DFT results

1. SnMnSb$_{2}$O$_{8}$ (space group #65): r2SCAN (remark: not the ground state) lattice constant a 6.580 Å, lattice constant b 6.854 Å, lattice constant c 6.319 Å
2. ScSi$_{2}$TaO$_{8}$ (space group #82), Zr at the Sc position, 1 in 4: r2SCAN lattice constant a 4.680 Å, lattice constant c 10.33 Å, mean distance from the doped site to its 8 nearest neighbours 2.189 Å, change in volume per atom 0.563 %
3. Al$_{2}$Se$_{2}$Te (space group #109): HSE06 lattice constant a 7.321 Å, lattice constant c 10.83 Å
4. Heusler AlFe$_{2}$Mn (space group #225): PBEsol (remark: not the ground state) lattice constant a 5.600 Å; vs lab value: a = 5.84 Å (polycrystal, 295 K, X-ray diffraction)
5. TiZr$_{2}$Pb$_{3}$O$_{9}$ (space group #38), Ta at the Zr position, 1 in 4: r2SCAN lattice constant a 12.50 Å, lattice constant b 5.740 Å, lattice constant c 5.753 Å, mean distance from the doped site to its 6 nearest neighbours 2.007 Å, change in volume per atom -2.554 %
6. Al$_{4}$SrBa (space group #216), La at the Sr position, 1 in 4: r2SCAN lattice constant a 8.370 Å, mean distance from the doped site to its 16 nearest neighbours 3.482 Å, change in volume per atom -0.881 %
7. tetradymite-type Sb$_{2}$SeTe$_{2}$: r²SCAN+rVV10 lattice constant a 4.201 Å, lattice constant c 30.39 Å; vs lab value: a = 4.188, c = 29.937 Å (tetradymite type)
8. La2NiS (space group Cmcm): PBEsol lattice constant a 3.979 Å, lattice constant b 23.20 Å, lattice constant c 4.117 Å, density 6.440 g/cm³, mean distance to the nearest neighbour 2.794 Å, shortest distance between two atoms 2.552 Å
9. tavorite-type CoLiSO$_{4}$F: r2SCAN lattice constant a 5.160 Å, lattice constant b 5.412 Å, lattice constant c 7.196 Å
10. Ta2VO6 (space group P42/mnm), Nb substituting for Ta, 1 in 8: r2SCAN (remark: not the ground state) lattice constant a 4.772 Å, lattice constant c 9.099 Å, mean distance from the doped site to its 6 nearest neighbours 2.007 Å, change in volume per atom -0.125 %
11. AlIn$_{4}$Sb$_{5}$ (space group #119), Te at the Sb position (site 3 of 3), 20% Te: r2SCAN lattice constant a 4.653 Å, lattice constant c 32.68 Å, mean distance from the doped site to its 4 nearest neighbours 2.940 Å, change in volume per atom 4.107 %
12. A15 Ta3Au (space group Pm-3n), V substituting for Au, 25% V: r2SCAN lattice constant a 5.201 Å, mean distance from the doped site to its 12 nearest neighbours 2.817 Å, change in volume per atom -0.549 %
13. AlCoMnTa (space group #216): r2SCAN lattice constant a 5.898 Å, density 10.42 g/cm³, mean distance to the nearest neighbour 2.554 Å, mean distance from Al to its 8 nearest neighbours 2.554 Å
14. Ga$_{5}$As$_{3}$Sb$_{2}$ (space group #8): r2SCAN lattice constant a 7.155 Å, lattice constant b 20.73 Å, lattice constant c 4.139 Å
15. NiBa$_{3}$Ge$_{2}$O$_{8}$ (space group #164), Ga at the Ge position, 1 in 4: r2SCAN lattice constant a 5.696 Å, lattice constant c 7.375 Å, mean distance from the doped site to its 4 nearest neighbours 1.839 Å, change in volume per atom -0.187 %
16. K6AsBi (space group P-6m2): HSE06 lattice constant a 6.008 Å, lattice constant c 10.64 Å, density 2.588 g/cm³, mean distance to the nearest neighbour 3.447 Å, mean distance from K to its 3 nearest neighbours 3.599 Å
17. Ir$_{2}$TaMg (space group #123): r2SCAN lattice constant a 3.016 Å, lattice constant c 6.875 Å, density 15.66 g/cm³, mean distance to the nearest neighbour 2.728 Å, shortest distance between two atoms 2.717 Å
18. PtY$_{2}$ (space group #62), Zn at the Pt position, 1 in 8: r2SCAN lattice constant a 7.129 Å, lattice constant b 4.818 Å, lattice constant c 8.833 Å, mean distance from the doped site to its 7 nearest neighbours 3.027 Å, change in volume per atom 0.423 %
19. GaNiZr$_{4}$ (space group #97), Zn at the Ni position, 1 in 4: PBEsol lattice constant a 6.714 Å, lattice constant c 5.021 Å, mean distance from the doped site to its 10 nearest neighbours 2.798 Å, change in volume per atom 1.107 %
20. La4Pd2Ag5 (space group P2/m): r2SCAN lattice constant a 7.503 Å, lattice constant b 3.978 Å, lattice constant c 9.236 Å, density 7.907 g/cm³, mean distance to the nearest neighbour 2.902 Å, β of the conventional cell 94.80 °
21. SrMg6Ga2 (space group P4/mmm), Cd substituting for Mg (site 1 of 3), 1 in 24: r2SCAN lattice constant a 4.544 Å, lattice constant c 10.17 Å, mean distance from the doped site to its 12 nearest neighbours 3.160 Å, change in volume per atom -0.602 %
22. Zr$_{2}$S (space group #63): r2SCAN lattice constant a 3.444 Å, lattice constant b 5.967 Å, lattice constant c 11.93 Å, density 5.812 g/cm³, mean distance to the nearest neighbour 2.654 Å, mean distance from Zr to its 3 nearest neighbours 2.655 Å
23. AlGaCa$_{2}$ (space group #63), Si at the Al position, 1 in 8: r2SCAN lattice constant a 9.234 Å, lattice constant b 7.617 Å, lattice constant c 5.546 Å, mean distance from the doped site to its 4 nearest neighbours 2.744 Å, change in volume per atom -0.807 %
24. delta′-dititanium nitride, In at the Ti position, 1 in 20: r2SCAN lattice constant a 4.157 Å, lattice constant c 8.851 Å, mean distance from the doped site to its 3 nearest neighbours 2.326 Å, change in volume per atom 1.355 %
25. Ga$_{2}$NiPd$_{3}$La$_{2}$ (space group #156), Hf at the La position (14-fold site), 1 in 8: r2SCAN lattice constant a 4.362 Å, lattice constant c 9.424 Å, mean distance from the doped site to its 14 nearest neighbours 3.080 Å, change in volume per atom -3.395 %
26. MgCaSr$_{14}$ (space group #123): r2SCAN lattice constant a 8.548 Å, lattice constant c 11.63 Å
27. Al$_{2}$Ga$_{3}$InN$_{6}$ (space group #157): HSE06 lattice constant a 5.566 Å, lattice constant c 5.185 Å, density 5.513 g/cm³, mean distance to the nearest neighbour 1.929 Å, shortest distance between two atoms 1.875 Å
28. 6H-barium ruthenate (space group #194), Y at the Ba position (site 1 of 2), 1 in 6: r2SCAN lattice constant a 5.699 Å, lattice constant c 13.86 Å, change in volume per atom -1.571 %
29. CoTi (space group #221), Ni at the Co position, 1 in 16: PBEsol lattice constant a 2.942 Å, mean distance from the doped site to its 8 nearest neighbours 2.550 Å, change in volume per atom 0.157 %
30. CuRh$_{6}$Mg$_{5}$ (space group #12), Fe at the Rh position (next to 2 Cu, 6 Mg and 6 Rh), 1 in 12: r2SCAN lattice constant a 7.520 Å, lattice constant b 13.04 Å, lattice constant c 4.324 Å, mean distance from the doped site to its 14 nearest neighbours 2.832 Å, change in volume per atom 0.657 %
31. cubic titanium disulfide, Zn at the Ti position, 1 in 16: PBEsol lattice constant a 9.639 Å, mean distance from the doped site to its 6 nearest neighbours 2.483 Å, change in volume per atom 0.666 %
32. Al$_{2}$In$_{3}$As$_{5}$ (space group #12): r2SCAN lattice constant a 13.02 Å, lattice constant b 3.879 Å, lattice constant c 9.651 Å